First-principles data

Compound  Space group  Case  Theory  Result  measured
α-Sn  #227  -  rev-vdW-DF2  atomic volume 37.4 Å^3/atom  volume = 34.19 Å³/atom (diffraction)
Al3PAs2  #156  -  PBEsol  density 3.282 g/cm^3; ⟨d_NN⟩ 2.412 Å; cell parameter a 3.967 Å; length of lattice vector c 19.43 Å; Al-site bond length averaged over the 4 nearest neighbours 2.430 Å  -
β-BiFeO3  -  -  PBE  formation energy -1.17 eV atom⁻¹  -
Pb3Se2Te  #12  -  PBE  calculated VBM–CBM gap 0.46 eV  -
fluorite-type PtIn2  -  -  RPBE  atomic volume 23.1 Å^3/atom  volume = 21.48 Å³/atom (diffraction)
Ta2VN3  P-6  -  PET-OMAD-S (machine-learned potential)  formation energy -1.22 eV atom⁻¹  -
KLaSiS4  #11  under biaxial strain of +1.2% in the (001) plane  vdW-DF-C09  atomic volume 24.8 Å^3/atom  -
MgPbO2  #99  -  rev-vdW-DF2  formation energy -1.80 eV atom⁻¹  -
Sr2PbSnO6  #123  at 5 GPa  PET-OMat-S (machine-learned potential)  atomic volume 14.3 Å^3/atom  -
BaMn4O9  #59  -  r2SCAN  largest on-site spin moment 2.950 μ_B  -
Li3TlTe3  #221  under biaxial strain of +0.5% in the (111) plane  PBE  atomic volume 31.3 Å^3/atom  -
wurtzite GaAs  P63mc  +1.5% uniaxial strain along [0001], other dimensions held  r2SCAN  lowest optical-branch frequency at the BZ center (negative for an imaginary mode) 62.31 1/cm  -